First-principles data

IrCo2Pt (space group R-3m) / DFT (PBEsol) / formation energy 0.0 eV per atom
USb (space group Fm-3m), point defect Sb_{i}×, 32-atom cell / DFT (PBEsol) / D(E) averaged from about 0.4 eV below to about 0.4 eV above E_F 3.270 states/eV per atom / spin polarization near E_F 82.85 % / maximum spin magnetic moment on a single atom 2.213 Bohr magnetons
Pt3Ni4Al7 (space group P4/mmm), point defect Ga_{Al} (site 4 of 4), 14.3% Ga / N12 / D(E) averaged from about 0.4 eV below to about 0.4 eV above E_F 0.397 states/eV per atom
Hf2Zn3, film with its surfaces parallel to the (001) planes, about 8 Å thick, with In for the outermost Zn / HSE06 hybrid DFT / D(E) averaged from about 0.2 eV below to about 0.2 eV above E_F 0.382 states/eV per atom
Zr2Si (space group I4/mcm), point defect Cr_{Zr}, 6.25% Cr / TM / D(E) averaged from about 0.4 eV below to about 0.4 eV above E_F 0.605 states/eV per atom / spin polarization near E_F 6.43 % / net spin magnetization integrated over the cell 1.162 Bohr magnetons / maximum spin magnetic moment on a single atom 2.576 Bohr magnetons
TaMnGa2 (space group P4/mmm), point defect Mn_{Ga}×, 32-atom cell / r2SCAN meta-GGA / D(E) averaged from about 0.4 eV below to about 0.4 eV above E_F 0.486 states/eV per atom / spin polarization near E_F -11.42 % / maximum spin magnetic moment on a single atom 3.597 Bohr magnetons
V4Cr5(110) slab (space group I4/mmm), 18.3 Å film / HISS / computed band gap E_g 0.0 eV
ordered PdIn0.75Al0.25 (space group P4/mmm), point defect Mg_{In} (next to 1 Al, 5 In and 8 Pd), 1 in 12 / HSE06 hybrid DFT / ΔE_sub -0.6 eV
Sc4S3 (space group Cmmm), point defect Te_{S} (site 1 of 2), 1 in 12 / HSE06 hybrid DFT / D(E) averaged from about 0.4 eV below to about 0.4 eV above E_F 0.438 states/eV per atom
Sc3Pt2Ga3 (space group P-62m), (10-10) surface, 18.3 Å film / r2SCAN meta-GGA / D(E) averaged from about 0.2 eV below to about 0.2 eV above E_F 0.533 states/eV per atom
ordered In0.5Ga0.5As(100) slab (space group P-4m2), 6.2 Å film / HISS / E_vac − E_CBM 4.5 eV
In5S8 (space group I-4m2), Ge substituting for In (4-fold site), 1 in 10 / HSE06 hybrid DFT / D(E) averaged from about 0.4 eV below to about 0.4 eV above E_F 0.544 states/eV per atom
In2Te3 (space group P-3m1) / r2SCAN+D3(BJ) / length of lattice vector a 4.255 Å / c-axis length 10.05 Å / crystal density 6.453 g/cm3 / nearest-neighbor distance averaged over all atoms 2.927 Å / avg. distance from In to its 6 NNs 3.010 Å [observed: In2Te3 (F-43m): density = 5.75 g/cm³]
Mn4RhCo3 (space group I4/mmm) / AM05 / D(E) averaged from about 0.2 eV below to about 0.2 eV above E_F 0.797 states/eV per atom / spin polarization near E_F 80.08 % / maximum spin magnetic moment on a single atom 2.884 Bohr magnetons
Zr4ZnN3 (space group P63/mmc), Mg substituting for Zn, 1 in 6 / r2SCAN+rVV10 / ΔE_sub 0.6 eV
stannite-type Cu2HgSnSe4, point defect Au_{Cu}, 1 in 8 / optPBE-vdW (remark: doubtful: it includes the strain energy of another functional's geometry) / ΔE_sub 0.7 eV
ordered KAlSe0.5S0.5Te (space group C2) / r2SCAN meta-GGA / electron effective mass 0.30 mₑ
Sc2SbBi(010) slab (space group Pbcm), 3.6 Å film / sX-LDA / computed band gap E_g 0.5 eV
Mn3Ru2CoAs3(010) slab (space group Amm2), 22.0 Å film / r2SCAN meta-GGA / D(E) averaged from about 0.2 eV below to about 0.2 eV above E_F 0.423 states/eV per atom / spin polarization near E_F -3.64 % / maximum spin magnetic moment on a single atom 4.097 Bohr magnetons
Zr2AuAg (space group P4mm) / r2SCAN+SOC / D(E) averaged from about 0.4 eV below to about 0.4 eV above E_F 0.507 states/eV per atom
V2Mo, film with its surfaces parallel to the (110) planes, about 11 Å thick, with Si for the outermost V / HSE12s / D(E) averaged from about 0.2 eV below to about 0.2 eV above E_F 0.496 states/eV per atom
La8Al2Ge(100) slab (space group C2/m), 8.8 Å film / HSEsol / work function 2.7 eV
Ni2Si(100) slab (space group P4/nmm), 5.1 Å film / HSE03 / D(E) averaged from about 0.2 eV below to about 0.2 eV above E_F 0.235 states/eV per atom
Co (space group P6/mmm) / DFT-LDA / M_orb for the most magnetic atomic species 0.057 Bohr magnetons
YPdSn (space group P-62m) / r2SCAN meta-GGA / formation energy -1.0 eV per atom
SnSSe (space group P63mc), point defect In_{Sn}, 1 in 8 / DFT-LDA (remark: doubtful: the cells may be in different spin or electronic states, so their differences needn't come from the stated change) / computed max. energy gap near E_F 0.480 eV [observed: SnSSe (alloy, P-3m1): band gap = 1.59 eV (nanostructure, diffuse reflectance)]
Y3Sc2In3N8 (space group Cm), point defect Vac_{N}× (site 4 of 8), 32-atom cell / SCAN+rVV10 / computed max. energy gap near E_F 0.694 eV / computed HOMO-LUMO energy gap ΔE_HL 0.000 eV
Ag4Al3(100) slab (space group Immm), 4.6 Å film / HSE03 (remark: doubtful) / D(E) averaged from about 0.2 eV below to about 0.2 eV above E_F 0.403 states/eV per atom
Hf4InTe8 (space group R-3m), point defect Vac_{Hf}× (site 2 of 2), 26-atom cell / DFT (PBEsol) / D(E) averaged from about 0.4 eV below to about 0.4 eV above E_F 0.384 states/eV per atom
Pt2Pd (space group I4/mmm), (110) surface, 9.8 Å film / DFT (PBEsol) / work function 5.6 eV
avogadrite (KBF4) (space group Pnma), (010)-oriented surface, 8.2 Å film / r2SCAN+rVV10 / ionization potential (IP) 9.2 eV
Y2ScN3 (space group P-3m1), In substituting for Y, 1 in 18 / HSE06 hybrid DFT / length of lattice vector a 3.357 Å / c-axis length 8.225 Å / average bond length at the dopant site (6 nearest neighbors) 2.413 Å / ΔV/V (per-atom volumes) -0.537 %